Simulation summary

TiPdGe [Pnma, no. 62] was studied in DFT (LDA), where its ΔHf equals -0.80 eV per atom. As measured, NiB (Cmcm) has a volume of 8.02 Å³/atom (diffraction). nickel monoboride (NiB) [I4₁/amd, no. 141] was studied in DFT-r2SCAN, where its mean atomic volume equals 7.9 Å³/atom.